Calculations on LiLuO2 in No. 14 (compare: structure) with DFT (PBE) yield a V_atom (PBE) of 10.71 Å³ per atom and a formation energy ΔEf at the Perdew–Burke–Ernzerhof level of -2.858 eV atom⁻¹.

Calculations on Sr2ThO4 in No. 55 (compare: mixture) with DFT (PBE) yield a V_atom (PBE) of 17.35 Å³ per atom and a formation energy ΔEf at the Perdew–Burke–Ernzerhof level of -3.204 eV atom⁻¹.

With DFT (PBE), we obtain for KAuO2 in No. 71 (compare: structure) a V_atom (PBE) of 20.66 Å³ per atom and a formation energy ΔEf at the Perdew–Burke–Ernzerhof level of -0.820 eV atom⁻¹. Measurements on KAuO2 (Pmmm) find a volume of 15.75 Å³/atom (diffraction).

Calculations on cubic Zr3N4 (compare: structure) with DFT (PBE) yield a V_atom (PBE) of 11.14 Å³ per atom and a formation energy ΔEf at the Perdew–Burke–Ernzerhof level of -1.483 eV atom⁻¹. Experiment gives it a volume of 10.94 Å³/atom (diffraction).

With DFT (PBE), we obtain for Cs2CrO4 in C2/m (compare: structure) a V_atom (PBE) of 22.87 Å³ per atom and a formation energy ΔEf at the Perdew–Burke–Ernzerhof level of -2.033 eV atom⁻¹. Experimentally, Cs2CrO4 (Pnma) has a volume of 20.71 Å³/atom (diffraction). Experimentally, Cs2CrO4 (orthorhombic, Pnma) has a formation enthalpy of -1429 kJ/mol, or -2.116 eV/atom.

With DFT (PBE), we obtain for PaNi2B2C in I4/mmm (compare: mixture) a V_atom (PBE) of 10.96 Å³ per atom and a formation energy ΔEf at the Perdew–Burke–Ernzerhof level of -0.509 eV atom⁻¹.

With DFT (PBE), we obtain for NaCl-type SnS (compare: structure) a V_atom (PBE) of 25.01 Å³ per atom and a formation energy ΔEf at the Perdew–Burke–Ernzerhof level of -0.413 eV atom⁻¹. When SnS (Fm-3m) is measured, the volume is 24.39 Å³/atom (diffraction). When SnS (Pnma) is measured, the formation enthalpy is -100 kJ/mol (298 K).

With DFT (PBE), we obtain for Pb(OH)4 in No. 43 (compare: mixture) a V_atom (PBE) of 9.16 Å³ per atom and a formation energy ΔEf at the Perdew–Burke–Ernzerhof level of -0.892 eV atom⁻¹.

Calculations on Ru2As in No. 62 (compare: mixture) with DFT (PBE) yield a V_atom (PBE) of 14.18 Å³ per atom and a formation energy ΔEf at the Perdew–Burke–Ernzerhof level of -0.057 eV atom⁻¹.

Calculations on SrCaF4 in P4/mmm (compare: mixture) with DFT (PBE) yield a V_atom (PBE) of 15.34 Å³ per atom and a formation energy ΔEf at the Perdew–Burke–Ernzerhof level of -3.910 eV atom⁻¹.

With DFT (PBE), we obtain for demicheleite-(Cl) (BiSCl) in No. 62 (compare: mixture) a V_atom (PBE) of 29.96 Å³ per atom and a formation energy ΔEf at the Perdew–Burke–Ernzerhof level of -0.680 eV atom⁻¹. Experiment gives BiSCl (Pnma) a volume of 25.79 Å³/atom (diffraction) and a formation enthalpy of -208 kJ/mol, or -0.717 eV per atom (give or take 0.023, at 298 K, from decomposition pressures).

With DFT (PBE), we obtain for ZrGeTe in No. 129 (compare: elements) a V_atom (PBE) of 23.37 Å³ per atom and a formation energy ΔEf at the Perdew–Burke–Ernzerhof level of -0.796 eV atom⁻¹. Experiment gives it a volume of 21.42 Å³/atom (diffraction).